DD-r2SCANH run on Fr4CuBr3 in Cmmm, #65 finished: theoretical band gap = 3.59 eV
r2SCAN+SOC run on U2PtC2 in I4/mmm finished: theoretical band gap = 0.00 eV; vs measured: band gap = 0 eV (tetragonal, a metal, no gap)
DFT-PBEsol run on ZrNi2Si, (10-10) film, about 10 Å thick (on the ordered crystal's own axes), with Ru for the outermost Ni finished: theoretical band gap = 0.00 eV
DFT-PBEsol run on ordered MgS0.5Te0.5 in I-42d, #122, (1 1 0) surface, thickness t = 4.3 Å finished: theoretical band gap = 3.03 eV
DFT-HSE06 run on YZnSbO in P4/nmm, #129, (1 0 0) surface, thickness t = 8.1 Å finished: theoretical band gap = 1.03 eV
DFT-HSE06 run on Zr2Ga in P63/mmc, (11-20) surface, 9.6 Å film finished: theoretical band gap = 0.00 eV; vs measured: bulk Zr2Ga (C16, I4/mcm): band gap = 0 eV (a metal, no gap)
TASK run on KNa2P, film with its surfaces parallel to the (110) planes, thickness ≈ 8 Å, indices referred to the ordered cell, In substituted for the outermost Na finished: theoretical band gap = 0.00 eV
HISS run on CsBi2F7 in Cmmm, #65 finished: theoretical band gap = 5.43 eV
DFT-HSE06 run on YInGaN3, film with its surfaces parallel to the (100) planes, approximately 11 Å thick, indexed in the unit cell of the ordered structure finished: theoretical band gap = 2.36 eV
DFT-PBEsol run on Zr6AlO in R-3, #148, (11-20) surface, thickness t = 4.2 Å finished: theoretical band gap = 0.00 eV
DFT-HSE06 run on AcOBr in P4/nmm finished: theoretical band gap = 5.50 eV
GAM run on C14 Laves phase ScTc2, (10-10) surface, thickness t = 9.0 Å finished: theoretical band gap = 0.00 eV; vs measured: bulk ScTc2 (P63/mmc): band gap = 0 eV (a metal, no gap)